| crystal | symmetry | experiment | functional | atomic volume [A^3/atom] |
|---|---|---|---|---|
| tetragonal CsRbCl2 | P4/mmm | - | PBEsol | 31.8 |
| tetragonal SnSi | I-4m2 | - | rSCAN | 21.4 |
| monoclinic NbTe2 | C2/m | volume 26.20 Å³/atom (diffraction) | PBEsol | 25.3 |
| demicheleite-(I) (bismuth sulfide iodide) | - | volume 29.62 Å³/atom (diffraction) | PET-MAD-S 1.6 (machine-learned potential) | 32.5 |
| tetragonal CaCoNiAs2 | I-4m2 | - | MACE-MPA-0 (machine-learned potential) | 16.6 |
| PbBr2 | P63mc | PbBr2 (Pnma): volume 30.34 Å³/atom (diffraction) | rev-vdW-DF2 | 35.4 |
| monoclinic CoCu2Au3In6 | P2/m | - | PBEsol | 20.2 |
| hexagonal rubidium nickel chloride (RbNiCl3) | P63/mmc | volume 24.74 Å³/atom (diffraction) | r2SCAN | 24.9 |
| Hf4C3N | Pm-3m | - | PET-OMat-S (machine-learned potential) | 12.3 |
| BiSbTe3 | R3m | - | PET-OMat-S+D3(BJ) (machine-learned potential) | 32.9 |
| Ge9Sn2Si | Cm | - | PET-OMAD-S (machine-learned potential) | 24.3 |
| trigonal Zn3HgS2Te2 | P3m1 | - | PBEsol | 25.0 |
| trigonal ZrTe2O8 | P-3m1 | - | PBE+D3(BJ) | 17.2 |
| monoclinic Fe4Ni3 | C2/m | - | EAM (force field) | 11.3 |
| trigonal In6SbAs2P3 | P31m | - | PBE | 29.0 |
| B1 indium(III) nitride | - | InN (P63mc): volume 15.39 Å³/atom (diffraction) | PBE | 13.0 |
| GaB3As4 | P-43m | - | PBEsol | 15.7 |
| In | I4/mmm | volume 26.14 Å³/atom (diffraction) | PBEsol | 25.5 |
| rhombohedral HfSiC2 | R3m | - | r2SCAN | 13.1 |
| rhombohedral VTaC2 | R-3m | - | PBE | 10.2 |
| η-AuSn4 | Ccce | AuSn4 (Aea2): volume 24.84 Å³/atom (diffraction) | PBEsol | 24.9 |
| zincblende aluminium phosphide | - | - | r2SCAN | 20.5 |
| BaCaTiNbO6 | Pmmm | - | PBEsol | 12.6 |
| SnSi2 | Cm | - | r2SCAN | 24.7 |